Computed values

We ran PBE on NbWSSe3 [P3m1] (remark: doubtful: it includes the strain energy of another functional's geometry) and found that its energy of formation is -0.75 eV/atom.

We ran MACE-MPA-0 (machine-learned potential) on Co3RhFe4 [P4/mmm, no. 123] and found that its volume is 12.2 Å³/atom.

When Zr2Ge2PCl [P4mm] is calculated with PBE, the calculated band gap is 0.00 eV.

We ran r²SCAN+D3(BJ) on β-GaN (ε_[111] = -1.5%, uniaxial) and found that its energy relative to the unstrained cell is 3.199 meV/atom and its uniaxial stress, positive in tension is -5.753 GPa.

When Ni2PdPtSi4 [Pm, no. 6] (+2% biaxial strain in (010), no Poisson relaxation) is calculated with SevenNet-0 (machine-learned potential), the energy relative to the unstrained cell is 11.27 meV/atom and the mean in-plane stress, positive in tension is 6.335 GPa.

We ran MACE-MPA-0+D3(BJ) (machine-learned potential) on antiperovskite SnCa3O (+1.5% biaxial strain in (001), no Poisson relaxation) and found that its energy relative to the unstrained cell is 4.305 meV/atom and its mean in-plane stress, positive in tension is 2.030 GPa.

When gamma-Zn3P2O8 (ε_[010] = +2%, uniaxial) is calculated with PET-OMAD-S (machine-learned potential), the volume is 12.4 Å³/atom. Experiment gives unstrained Zn3P2O8 (C2/c) a volume of 12.80 Å³/atom (diffraction).

We ran HSE06 on AlInN2 [R-3m, no. 166] and found that its calculated smallest direct gap is 3.583 eV. In the lab, Al0.5In0.5N (alloy, wurtzite, P63mc) shows an optical gap of 2.56 eV (film, sputtered on sapphire, degenerate n-type 10^20-10^21 cm-3, Burstein-Moss shifted).

When Ni3ISn2N [R3m, no. 160] is calculated with vdW-DF-cx (remark: doubtful: it includes the strain energy of another functional's geometry), the energy of formation is -0.02 eV/atom.

We ran LAK on SrMnO3 [Pm-3m] (remark: not the ground state) and found that its largest spin moment on one atom is 2.799 μB. In the lab, it shows an ordered moment of 2.6 μB (for Mn, 77 K, neutron diffraction).

We ran PBE on Sr2GaTaO6 [I4/m] (+1% biaxial strain in the (001) plane, other dimensions held) and found that its calculated band gap is 4.01 eV.

We ran PBE on HfTiO4 [Pmmn] (at 15 GPa) (remark: doubtful) and found that its hole mass (harmonic mean over directions) is 1.086 m_e.

We ran PBE0@PBE on a sheet of Bi3SbSeSTe4 (remark: doubtful) and found that its ionization energy is 5.81 eV.

We ran PBE0 on rhombohedral BaTiO3 [R3m] (+3% biaxial strain in the (0001) plane) and found that its calculated band gap is 4.71 eV. When unstrained BaTiO3 (P4mm) is measured, the band gap is 3.2 eV.

We ran rev-vdW-DF2 on Si3C2Sn [P3m1, no. 156] (under 4 GPa) and found that its change in volume is -6.399 %.

When GaCoBa3O6 [R-3c, no. 167] is calculated with PBE+U, the energy of formation is -2.47 eV/atom.